r2SCAN meta-GGA gives AgTaCl6 (space group R-3) a volume of 25.1 Å³ per atom. HISS predicts that ScZnGaAl (space group #47) has a volume of 16.7 Å³ per atom. r2SCAN+SOC predicts that La$_5$YAu$_4$Cd$_2$ (space group #107) has a volume of 27.2 Å³ per atom. HSE06 hybrid DFT predicts that Ti$_2$MoNbRu$_4$ (space group #123) has a volume of 14.6 Å³ per atom. DFT-LDA gives ordered Si$_{0.75}$Ge$_{0.25}$Cl$_2$ (space group #6) a volume of 25.2 Å³ per atom. HSE06 hybrid DFT gives ScCuS2 (space group P3m1) a volume of 18.4 Å³ per atom. Measurements on ScCuS2 (P3m1) find a volume of 18.40 Å³/atom (diffraction). TM gives Hf$_2$ZrTaN$_4$ (space group #25) a volume of 11.3 Å³ per atom. HSE06 hybrid DFT predicts that CsPbBr$_2$Cl (space group #36) has a volume of 38.2 Å³ per atom. r2SCAN+D3(BJ)-ATM gives HfPd$_6$Zn (space group #123) a volume of 15.1 Å³ per atom. r2SCAN meta-GGA predicts that orthorhombic NiGe (space group Pnma) (+0.8% biaxial strain in the (010) plane) has a volume of 13.4 Å³ per atom. When unstrained NiGe (Pnma) is measured, the volume is 13.40 Å³/atom (diffraction). r2SCAN meta-GGA gives Co$_2$NiAl$_3$ (space group #12) (-1.5% isotropic strain within the (001) plane) a volume of 11.6 Å³ per atom. r2SCAN meta-GGA predicts that TiCuCoAl (space group #216) (remark: doubtful: a missing or small moment may come from starting with too little spin, or none) has a volume of 12.7 Å³ per atom. DFT (PBEsol) gives ordered Sc$_{0.25}$In$_{0.25}$Al$_{0.5}$N (space group #115) a volume of 12.5 Å³ per atom. SevenNet-0 (machine-learned potential) gives Ta2V2Si4SbP3 (space group I4mm) a volume of 15.1 Å³ per atom. DFT (PBEsol) predicts that MgGa2SiN4 (space group I-42m) has a volume of 11.0 Å³ per atom. r2SCAN+D3(BJ)-ATM+SOC gives ordered Sr$_{0.5}$Ca$_{0.5}$AuAl (space group #164) a volume of 23.1 Å³ per atom. HSE06 hybrid DFT predicts that MnPd5 (space group Cmmm) has a volume of 15.0 Å³ per atom. DFT (PBEsol) gives In$_3$PAsSb (space group #21) a volume of 29.2 Å³ per atom. DFT (PBEsol) gives KCsLiVTe4 (space group I-4) a volume of 37.3 Å³ per atom. r2SCAN meta-GGA predicts that Rh$_3$Sb (space group #194) has a volume of 15.1 Å³ per atom. DFT (PBEsol) gives ordered HfSn$_{0.5}$Si$_{0.5}$O$_4$ (space group #119) a volume of 11.8 Å³ per atom. PBEsol+D3 predicts that Rb$_4$AuI$_3$ (space group #65) (at a pressure of 6 GPa) (remark: doubtful: it relaxed to a cell whose proportions differ from the given one's by over 8%) has a volume of 33.6 Å³ per atom. r2SCAN meta-GGA gives Mo$_3$Pd (space group #223) a volume of 15.4 Å³ per atom. r2SCAN meta-GGA predicts that Ti$_2$InAlC (space group #123) has a volume of 14.8 Å³ per atom. GAM predicts that Rb2AuCl (space group R-3m) has a volume of 41.3 Å³ per atom. SevenNet-0 (machine-learned potential) gives SrCuSi (space group #187) a volume of 23.0 Å³ per atom. r2SCAN meta-GGA predicts that ordered Ta$_{0.5}$Nb$_{0.5}$Mo$_3$ (space group #38) has a volume of 16.1 Å³ per atom. HSE06 hybrid DFT predicts that RhPdAg$_4$ (space group #47) has a volume of 16.5 Å³ per atom. r2SCAN meta-GGA gives La2CoSn (space group R3m) (+0.8% biaxial strain in the (11-20) plane) a volume of 25.8 Å³ per atom. r2SCAN-L gives HfTi$_2$C$_2$N (space group #156) a volume of 10.7 Å³ per atom. PBEsol+D3 predicts that Hg4SeTe3 (space group Pm) has a volume of 32.4 Å³ per atom. PET-OMat-S (machine-learned potential) predicts that δ-AuSn (space group P63/mmc) has a volume of 23.9 Å³ per atom. As measured, AuSn (P63/mmc) has a volume of 22.35 Å³/atom (diffraction).